Crystal; Space group; Case; Method; Remark; Highest Γ-point phonon frequency [cm^-1]; observed
YMn₂Si₂; I4/mmm; on the lattice of ScMn2Si2; HSE06; "doubtful; without LO-TO splitting"; 464; -
HfPdGa₂; P4/mmm; -; r2SCAN; without LO-TO splitting; 216; -
GeSi₁₀C; P3m1; +0.75% biaxial strain in the (11-20) plane; PBEsol; without LO-TO splitting; 709; -
Cu₄Ag₄Ge; I4/mmm; -; r2SCAN; without LO-TO splitting; 191; -
BeCd₂Zn₂Se₅; Imm2; -; PET-MAD-S 1.6 (machine-learned potential); without LO-TO splitting; 484; -
NaLiSnF6; P312; -; r2SCAN; without LO-TO splitting; 570; -
Ra₂LaMoO₆; Fm3̄m; -; PET-MAD-S 1.6 (machine-learned potential); without LO-TO splitting; 1180; -
La2Y2Pt2O; I4/mmm; -; SevenNet-l3i5 (machine-learned potential); without LO-TO splitting; 324; -
YAuZnIn; F4̄3m; -; PBEsol; without LO-TO splitting; 163; -
Cr₃MnIn₂; P4mm; -; PBEsol; "doubtful; without LO-TO splitting"; 261; -
Ga₃AlAs₂Sb₂; Pmm2; +1.6% biaxial strain in the (100) plane; MACE-MPA-0+D3(BJ) (machine-learned potential); without LO-TO splitting; 321; -
BeZn₂; I4/mmm; -; PBEsol; without LO-TO splitting; 381; -
open-framework silicon (Si24); Cmcm; -1% biaxial strain in the (010) plane; GFN1-xTB (tight binding); without LO-TO splitting; 490; unstrained Si (diamond cubic, Fd-3m): highest zone-centre phonon = 520 cm⁻¹ (single crystal, micro-Raman)
Ba₂SrCl₆; P6̄2m; -; PBEsol; without LO-TO splitting; 228; -
Ra₂LaSbO₆; R3̄; +0.75% uniaxial strain along [11-20]; r2SCAN; without LO-TO splitting; 718; -
AlSb (aluminum antimonide); -; +1.5% shear strain between [110] and [001]; optB88-vdW; without LO-TO splitting; 309; unstrained AlSb (F-43m): highest zone-centre phonon = 319 cm⁻¹ (infrared reststrahlen reflectivity)